Formula; Symmetry; System; Functional; Cell volume per atom [Å3/atom]; measured
CsRbHfCl6; F-43m, no. 216; -; MACE-MPA-0 (machine-learned potential); 33.2; -
RaAlInTe4; I222, no. 23; -; DFT-HSE06; 38.6; -
ordered SnS0.4Se0.4Te0.2; R3m, no. 160; biaxially strained by +2.4% in the (10-10) plane; DFT-r2SCAN; 28.5; -
HfGe3O8; C2/m, no. 12; -; PET-OMat-S (machine-learned potential); 10.5; -
Ru2Ni4AlGe5; I4/mmm; -; SOGGA; 12.5; -
Ta4Ti3; P6/mmm, no. 191; -; DFT-PBEsol; 17.0; -
PbSiCSn; R3m; -; DFT-PBEsol; 21.6; -
ordered Ga0.6Al0.4P0.8Sb0.2; R3m, no. 160; -; DFT-HSE06; 22.0; -
ordered TlOCl0.5I0.5; Pmm2, no. 25; -; rVV10; 24.3; -
La3YSb4; Cmmm, no. 65; -; vdW-DF2; 36.6; -
In4P2AsSb; P3m1; at 1 GPa; DFT-r2SCAN; 28.2; -
ordered Zn0.5Cd0.5Al2O4; C2/m, no. 12; -; MACE-MPA-0 (machine-learned potential); 10.4; -
MgTaIr2; Fm-3m, no. 225; -; rev-vdW-DF2; 15.6; -
Ga5As4Sb; I-4m2; -; MACE-MPA-0 (machine-learned potential); 24.8; -
Ba2SnOS3; Immm; -; r2SCAN+D3(BJ); 24.0; -
VAl3; Pm-3m; at 12 GPa; DFT-PBEsol; 13.4; -
La2GaGe; Fm-3m, no. 225; -; DFT-HSE06; 26.7; -
NbMo5; Cmmm, no. 65; -; DFT-PBEsol; 15.6; -
PbZn3O4; P-4m2; -; DFT-r2SCAN; 13.7; -
CuAu-ordered Ga0.5Al0.5N; P-4m2, no. 115; pressurized to 6 GPa; DFT-r2SCAN; 10.6; -
Ta4NbMo; Amm2, no. 38; -; DFT-PBEsol; 17.2; -
BiSeO; I4/mmm, no. 139; uniaxial strain ε = +2% along [001]; DFT-PBEsol; 20.5; -
BNbO4; I41/amd; -; PET-OMAD-S (machine-learned potential); 8.8; volume 8.81 Å³/atom (diffraction)
ZrSn2S6; R-3, no. 148; -; r2SCAN+D3(BJ); 23.2; -
GePdNi2Si2; P4mm, no. 99; -; MACE-MPA-0 (machine-learned potential); 13.6; -
ordered ZnSe0.5Te0.5; R3m, no. 160; -; DFT-r2SCAN; 25.6; -
Ca3GeO; Imma; -; vdW-DF-cx; 20.7; Ca3GeO (Pm-3m): volume 21.14 Å³/atom (diffraction)
Ni3Cu; P4/mmm, no. 123; -; DFT-PBEsol; 10.6; -
Sr2Sc; R-3m; -; DFT-PBEsol; 38.9; -
ScPdPtZn; F-43m, no. 216; -; DFT (LDA); 15.0; -
SrYAgSSe2; Cmcm, no. 63; -; DFT-PBEsol; 23.5; -
NaAlSnTeSe3; P1, no. 1; pressurized to 6 GPa; PET-OMat-S (machine-learned potential); 25.3; -